Q: What does r²SCAN+D3(BJ) give for a (10-10) slab of B4 magnesium selenide (14.6 Å slab)?
A: The ionization potential is 6.51 eV.

Q: What does LDA+U give for a (001) slab of titanium dioxide-II [Pbcn, orthorhombic] (9.8 Å slab)?
A: The ionization potential is 7.06 eV.
In the lab, TiO2 (P42/mnm) shows an ionisation energy of 7.36 eV (single crystal, (001) face, photoelectron spectroscopy).

Q: What does PBE0@PBE give for a (110) slab of cubic diamond (carbon) (12.6 Å film with H-terminated surfaces)?
A: The ionization potential is 3.92 eV.

Q: What does PBE give for a (001) slab of monoclinic hafnium silicate [P2<sub>1</sub>/c, monoclinic] (5.0 Å slab)?
A: The ionization potential is 6.09 eV.

Q: What does PBEsol give for a (100) slab of tetragonal ordered PbS<sub>0.5</sub>Se<sub>0.5</sub> [P4/nmm, tetragonal] (4.2 Å slab)?
A: The ionization potential is 4.84 eV.

Q: What does HSE06@PBE give for a 2D sheet of monoclinic Mo<sub>3</sub>SeS<sub>5</sub> [Cm, monoclinic] (thickness 1 layer) (remark: doubtful)?
A: The ionization potential is 5.76 eV.

Task: estimate the HSE06 result for a 2D sheet of 3R-MoSSe (2-layer stack) (remark: doubtful).
Answer: ionization potential 4.82 eV

Task: estimate the PBE result for a (11-20) slab of trigonal SrAs<sub>2</sub>O<sub>6</sub> [P-31m, trigonal] (7.4 Å slab).
Answer: ionization potential 7.25 eV

Q: What does r2SCAN give for a (11-20) slab of rhombohedral sodium bismuth sulfide [R-3m, rhombohedral] (8.1 Å slab)?
A: The ionization potential is 4.93 eV.

Task: estimate the rVV10 result for a 2D sheet of hexagonal WSeTe [P6<sub>3</sub>mc, hexagonal] (thickness 1 layer) (remark: doubtful).
Answer: ionization potential 4.72 eV

Task: estimate the PBE+D3(BJ) result for a (10-10) slab of wurtzite gallium phosphide [P6<sub>3</sub>mc, hexagonal] (10.1 Å slab).
Answer: ionization potential 5.29 eV
In experiments on GaP (F-43m), the ionisation energy is 6.01 eV.

Task: estimate the HSE06@PBE result for a 2D sheet of Hf<sub>2</sub>ZrSe<sub>6</sub>.
Answer: ionization potential 5.89 eV